Formula & Symmetry & System & Functional & Remark & Result & experiment \\
\hline
CuInSnS$_{4}$ & Imma & - & an optimally tuned hybrid with spin-orbit coupling & - & calculated VBM–CBM gap 1.35 eV & CuInSnS4 (alloy, Fd-3m): band gap 1.58 eV (80 K, photoluminescence) \\
CsNaTe & P4/nmm & - & perturbation theory (r²SCAN) & - & ε$_{∞}$ (AMSET input) 4.0 & - \\
TlSb$_{3}$S$_{5}$ & P2$_{1}$/c & - & r²SCAN+rVV10 & - & crystal density 5.22 g/cm³; energy relative to the most stable decomposition products -2 meV per atom; cohesive energy of the solid 3.27 eV atom⁻¹ & - \\
SrSi$_{7}$P$_{10}$ & P1 & - & r²SCAN & - & volume 20.3 Å³/atom & - \\
Sr3TaSb3O & Pnma & (001) surface & r²SCAN+rVV10 & - & ionization potential (IP) 4.25 eV & - \\
Sc$_{2}$CSb & P6$_{3}$/mmc & - & r²SCAN & - & net transport spin polarization along the majority-spin direction 0.00 %; ħω_p (minimum over directions) 1.30 eV; highest Drude plasma frequency along any direction 5.46 eV; product of bulk resistivity and electron mean free path 20.8 10⁻¹⁶ Ω m²; resistivity × electron MFP, best axis 14.6 10⁻¹⁶ Ω m²; resistivity × electron MFP, worst axis 141.7 10⁻¹⁶ Ω m² & - \\
LaLuPt & P4/nmm & - & r²SCAN+D4 & - & incompressibility 74 GPa & - \\
CuPS & Pnma & - & r²SCAN+rVV10 & without scattering by electrons & average lattice thermal conductivity κ$_{L}$ at 300 K without isotope scattering (Boltzmann transport equation, r2SCAN) 11.16 W/(m K) & - \\